Computed values

Crystal & Space group & Case & experimental value & Functional & Remark & Result \\
\hline
trigonal La$_2$S$_3$ & P-3m1 & - & La2S3 (γ, Th3P4-defect structure, I-43d): Debye temperature 285 K & PET-OMAD-S (machine-learned potential) & - & C44 24.87 GPa; Poisson's ratio (Voigt–Reuss–Hill average) 0.364; aggregate compressional wave velocity V$_P$ 4.036 km s⁻¹; transverse wave speed c$_T$ in a polycrystalline solid 1.866 km s⁻¹; θ$_D$ from elastic constants 211.0 K \\
CsCl-type CuY & - & - & band gap 0 eV (B2 (CsCl type), a metal, no gap) & DFT-PBE & - & calculated band-gap energy 0.00 eV \\
tetragonal TiSnC$_2$ & P-4m2 & - & - & HSEsol & - & calculated minimum direct energy gap 2.474 eV \\
Mo2TaC2N & P-3m1 & - & - & DFT-PBEsol & - & C33 486.5 GPa; C44 138.3 GPa; unscreened plasma energy averaged over polarisation directions 6.009 eV; intraband plasma frequency ω$_p$ (E ∥ ab) 6.702 eV; free-carrier plasma energy in the c direction 4.302 eV; orientation-averaged ρλ product 7.774 10⁻¹⁶ Ω m² \\
tetragonal RuIrNiAl$_3$ & P4mm & - & - & DFT-PBEsol & - & average volume per atom 12.8 Å³ per atom \\
cubic LiAlSi & F-43m & under an applied pressure of 7.5 GPa & LiAlSi (F-43m) at ambient pressure: volume 17.38 Å³/atom (diffraction) & DFT (r2SCAN) & - & average volume per atom 15.7 Å³ per atom \\
ZnTe & - & - & band gap 2.3 eV (zincblende) & HSE06@PBE & - & calculated minimum direct energy gap 2.212 eV \\
alpha-Sn & Fd-3m & (001) biaxial strain, ε = -1% & - & DFT-PBE & - & density of states within about 0.2 eV of the Fermi energy 0.060 states/eV per atom \\
cubic AgCuAl$_2$ & Fm-3m & - & - & PET-OMAD-S (machine-learned potential) & without LO-TO splitting & highest-frequency Γ mode without LO–TO splitting 236 cm⁻¹ \\
2H-LiNbS$_2$ & - & under an applied pressure of 12 GPa & - & DFT-PBEsol & - & calculated band-gap energy 0.63 eV \\
trigonal TiRu$_3$Al$_2$ & P-3m1 & - & - & DFT-PBEsol & - & average volume per atom 13.5 Å³ per atom \\
fluorite-type LaH$_2$ & Fm-3m & -1.5% biaxial strain parallel to (001), zero out-of-plane strain & LaH2 (Fm-3m): plasma energy 3.88 eV (film, ellipsometry) & DFT (r2SCAN) & - & density of states within about 0.2 eV of the Fermi energy 0.297 states/eV per atom; mean magnitude of the group velocity on the Fermi surface 5.429 10⁵ m/s; unscreened plasma energy averaged over polarisation directions 4.053 eV; intraband plasma frequency ω$_p$ (E ∥ ab) 4.081 eV; free-carrier plasma energy in the c direction 3.994 eV; orientation-averaged ρλ product 16.94 10⁻¹⁶ Ω m² \\